DFT-r2SCAN run on bismuth dioxide (C2/c) finished: calculated least direct gap = 1.04 eV; vs experiment: optical gap = 2.0 eV (monoclinic, powder, UV-Vis diffuse reflectance)
r2SCAN+U run on Co1 O6 Sr2 Ti1 (Fm-3m) finished: magnetic moment = 0.00 μB per atom
DFT-r2SCAN run on Be1 O3 Si1 (Cc) finished: shear modulus = 75.4 GPa, Young's modulus = 180 GPa
r2SCAN+U run on potassium chromite (P63/mmc) finished: magnetic moment = 0.00 μB per atom
r2SCAN+rVV10 run on Cl1 I1 Nb1 S2 (Cm) finished: density = 4.12 g/cm³, energy above competing phases = 28 meV/atom, cohesive energy = 4.14 eV/atom
the learned potential PET-MAD run on Sc2Ir3Si5 (C2/c) finished: height above the crystal of the lowest other structure found, in a learned potential at its own relaxed structures = 83 meV per atom
DFT-r2SCAN run on Ge1 Pt1 Y1 (P63/mmc) finished: formation energy = -1.16 eV per atom
DFT-r2SCAN run on ReGaGe (I4mm), no spin finished: density = 12.59 g/cm³, cohesive energy = 4.79 eV/atom, states at Fermi level = 0.013 per eV per atom
DFT-r2SCAN run on antiperovskite Fe3SnN (Pm-3m) finished: largest atomic moment = 2.14 μB, magnetisation = 1.27 T, size of the spin polarisation at Fermi level = 36 %, lead of parallel spins over the best other order = 11 meV per magnetic atom
DFT-PBE run on orthorhombic TiNiSi finished: volume = 13.2 Å³ per atom; vs experiment: volume = 13.19 Å³/atom (diffraction)
DFT-r2SCAN run on KMoReO6 (P4mm) finished: volume = 12.5 Å³ per atom
DFT-HSE06 run on TiNiGe half-Heusler finished: calculated band gap = 0.85 eV
HSEsol run on Ba1 F6 Pb2 (Pnma) finished: formation energy = -2.92 eV per atom
DFT-r2SCAN run on Cu3 Fe1 K2 S4 (P42/nnm) finished: largest atomic moment = 3.41 μB, magnetisation = 0.00 T, lead of parallel spins over the best other order = -29 meV per magnetic atom; vs experiment: Cu3 Fe1 K2 S4 (tetragonal ThCr2Si2 type, I4/mmm): ordered moment = 3.06 μB (for Fe, 1.7 K, neutron powder diffraction)
r2SCAN+U run on triple perovskite barium cobalt niobate finished: density = 6.45 g/cm³, energy above competing phases = -36 meV/atom
DFT-PBE run on cubic perovskite RbVF3 finished: magnetic moment = 0.00 μB per atom